DFT results

optB88-vdW predicts that the neutral Ga vacancy (V_Ga) in AlGaInN3 in P3m1, No. 156 (24-atom cell) (remark: doubtful: the moment doesn't fit the electron count, so bands are partly filled on this k-mesh) has a computed largest E_g near the Fermi energy of 0.851 eV and a computed E_gap (HOMO-LUMO) of 0.000 eV.

PBE gives Nb incorporated on the Se sublattice (Nb_Se) in magnesium selenate in Cmcm, No. 63 (1 in 6) a computed largest E_g near the Fermi energy of 2.900 eV and a computed E_gap (HOMO-LUMO) of 0.000 eV.

r²SCAN predicts that F incorporated on the O sublattice (F_O) (1-fold site) in O6PbSnTi2 in P4mm, No. 99 (8.33% F) has a computed largest E_g near the Fermi energy of 1.168 eV and a computed E_gap (HOMO-LUMO) of 0.000 eV.

HSE06@PBE predicts that 4H-ZnS in P63mc has a computed largest E_g near the Fermi energy of 3.443 eV and a computed E_gap (HOMO-LUMO) of 3.443 eV. Experimentally, it has a band gap of 3.85 eV (4H).

PBEsol gives In incorporated on the Si sublattice (In_Si) (site 2 of 3) in ordered Ge1.5Si1.5N4 in Pm, No. 6 (1 in 6) (remark: doubtful: the moment doesn't fit the electron count, so bands are partly filled on this k-mesh) a computed largest E_g near the Fermi energy of 2.693 eV and a computed E_gap (HOMO-LUMO) of 0.000 eV.

AM05 gives C substituting for N in willemite-II Si3N4 in I-43d (1 in 16) a computed largest E_g near the Fermi energy of 2.496 eV and a computed E_gap (HOMO-LUMO) of 0.609 eV. Measurements on undoped Si3N4 (amorphous) find a band gap of 5.0 eV (approximate value).

r²SCAN predicts that Zn incorporated on the In sublattice (Zn_In) in lithium indate in I4_1/amd, No. 141 (1 in 8) has a computed largest E_g near the Fermi energy of 1.986 eV and a computed E_gap (HOMO-LUMO) of 0.020 eV. Experimentally, undoped LiInO2 (tetragonal, I41/amd) has a band gap of 4.0 eV (powder, UV-vis diffuse reflectance).

HSE06@PBE predicts that a neutral C interstitial in magnesite (MgCO3) in R-3c (30-atom cell) (remark: doubtful) has a computed largest E_g near the Fermi energy of 3.777 eV.

HSE06 gives P substituting for S in CsLi3S2 in P-3m1 (1 in 12) (remark: doubtful) a computed largest E_g near the Fermi energy of 1.358 eV.

WC gives Mg substituting for Li (site 1 of 2) in Li2ZrTeO6 in R3 (1 in 8) a computed largest E_g near the Fermi energy of 2.280 eV and a computed E_gap (HOMO-LUMO) of 0.000 eV. In the lab, undoped Li2ZrTeO6 (R3) shows a band gap of 4.06 eV.

HSE06@PBE gives Bi incorporated on the Sb sublattice (Bi_Sb) in antimony sulphoiodide in Pnma, No. 62 (1 in 8) a computed largest E_g near the Fermi energy of 2.218 eV and a computed E_gap (HOMO-LUMO) of 2.218 eV. Experimentally, undoped SbSI (paraelectric, Pnma) has an optical gap of 1.95 eV (300 K, optical absorption edge).

PBE gives Ga substituting for Al in MnAl2O4 in I41/amd (1 in 8) a computed largest E_g near the Fermi energy of 1.984 eV and a computed E_gap (HOMO-LUMO) of 1.984 eV.

PBE0@PBE gives LiSbSe2 in R-3m a computed largest E_g near the Fermi energy of 1.583 eV and a computed E_gap (HOMO-LUMO) of 1.583 eV.

rev-vdW-DF2 predicts that O6STe in R-3, No. 148 has a computed largest E_g near the Fermi energy of 1.439 eV and a computed E_gap (HOMO-LUMO) of 1.439 eV.

r²SCAN predicts that Cd3S2Se in P3m1, No. 156 has a computed largest E_g near the Fermi energy of 1.164 eV and a computed E_gap (HOMO-LUMO) of 1.164 eV.

PBEsol predicts that the neutral Pb vacancy (V_Pb) (site 2 of 3) in O9Pb3SnTi2 in Pm, No. 6 (30-atom cell) has a computed largest E_g near the Fermi energy of 1.396 eV and a computed E_gap (HOMO-LUMO) of 0.705 eV.

PBE gives F incorporated on the O sublattice (F_O) (site 6 of 6) in AlGa3Mg2O8 in Cm, No. 8 (6.25% F) a computed largest E_g near the Fermi energy of 2.048 eV and a computed E_gap (HOMO-LUMO) of 0.000 eV.

PBE gives a neutral Cu-on-In antisite (site 2 of 2) in LiCuIn2Se4 in I-4 (32-atom cell) (remark: doubtful: the moment doesn't fit the electron count, so bands are partly filled on this k-mesh) a computed largest E_g near the Fermi energy of 0.417 eV and a computed E_gap (HOMO-LUMO) of 0.000 eV. Measurements on undoped LiCuIn2Se4 (alloy, I-42d) find a band gap of 1.5 eV.

PBEsol predicts that P incorporated on the S sublattice (P_S) (site 1 of 3) in ordered MoS1.5Se0.5 in P3m1, No. 156 (1 in 12) has a computed largest E_g near the Fermi energy of 0.436 eV and a computed E_gap (HOMO-LUMO) of 0.000 eV. Measurements on MoS1.5Se0.5 (alloy, P63/mmc) find an optical gap of 1.79 eV (1 layer, photoluminescence).

HSE06@PBE gives CdZnS2 in P-4m2 a computed largest E_g near the Fermi energy of 2.425 eV and a computed E_gap (HOMO-LUMO) of 2.425 eV.

HSE06@PBE predicts that K incorporated on the Cs sublattice (K_Cs) in C6Cs2IrLiN6 in Fm-3m, No. 225 (1 in 4) has a computed largest E_g near the Fermi energy of 6.296 eV and a computed E_gap (HOMO-LUMO) of 6.296 eV.

PBE0@PBE gives low cristobalite (silicon(IV) oxide) a computed largest E_g near the Fermi energy of 8.169 eV and a computed E_gap (HOMO-LUMO) of 8.169 eV. Experimentally, SiO2 (α-quartz, P3121) has a band gap of 8.9 eV.

PBEsol gives HgMg2SeTe2 in I-4m2, No. 119 a computed largest E_g near the Fermi energy of 0.738 eV and a computed E_gap (HOMO-LUMO) of 0.738 eV.

PBEsol0 gives Sn substituting for Ti in SrPbTi2O6 in Pmm2 (1 in 8) a computed largest E_g near the Fermi energy of 4.289 eV and a computed E_gap (HOMO-LUMO) of 4.289 eV. In experiments on Pb0.5Sr0.5TiO3 (alloy), the optical gap is 3.55 eV (film).

r²SCAN predicts that Mg incorporated on the Li sublattice (Mg_Li) in ferroelectric lithium metatantalate in R3c, No. 161 (1 in 8) has a computed largest E_g near the Fermi energy of 4.113 eV and a computed E_gap (HOMO-LUMO) of 0.000 eV. Measurements on undoped LiTaO3 (R3c) find a band gap of 4.8 eV (powder, UV-vis diffuse reflectance).

HSE06 gives Bi incorporated on the Se sublattice (Bi_Se) (site 3 of 5) in ordered WSe1.25S0.75 in Cm, No. 8 (1 in 10) a computed largest E_g near the Fermi energy of 0.969 eV and a computed E_gap (HOMO-LUMO) of 0.000 eV.

r2SCAN+D3(BJ)-ATM gives a neutral H interstitial defect (H_i) in HfMg4O8Ti in C2/m, No. 12 (28-atom cell) (remark: doubtful) a computed largest E_g near the Fermi energy of 3.337 eV.

PBE0 predicts that the neutral O vacancy (V_O) (next to 3 Mg and 1 Zn) in CdMgO4Zn2 in P3m1, No. 156 (32-atom cell) has a computed largest E_g near the Fermi energy of 1.942 eV and a computed E_gap (HOMO-LUMO) of 1.942 eV.

PBE predicts that the neutral Na vacancy (V_Na) in sodium hydride in Fm-3m, No. 225 (32-atom cell) has a computed largest E_g near the Fermi energy of 3.680 eV and a computed E_gap (HOMO-LUMO) of 0.000 eV.

HSE06 gives a neutral native O interstitial (O_i) in lead(II) tungstate in C2/c, No. 15 (24-atom cell) a computed largest E_g near the Fermi energy of 2.056 eV and a computed E_gap (HOMO-LUMO) of 1.475 eV. Measurements on undoped PbWO4 (scheelite, I41/a) find a band gap of 3.9 eV.

PBEsol gives tetragonal perovskite lead titanium oxide a computed largest E_g near the Fermi energy of 1.807 eV and a computed E_gap (HOMO-LUMO) of 1.807 eV.

PBE predicts that Pb incorporated on the Al sublattice (Pb_Al) in ordered Ga0.75Al0.25N in P3m1, No. 156 (under +3% of biaxial strain in the (0001) plane, 1 in 4) has a computed largest E_g near the Fermi energy of 1.317 eV and a computed E_gap (HOMO-LUMO) of 0.000 eV. In the lab, Ga0.75Al0.25N (alloy) shows an optical gap of 4.2 eV (film, nanostructure, 10 K, approximate absorption edge, waveguide layer in GaN quantum dot heterostructure, photoluminescence excitation).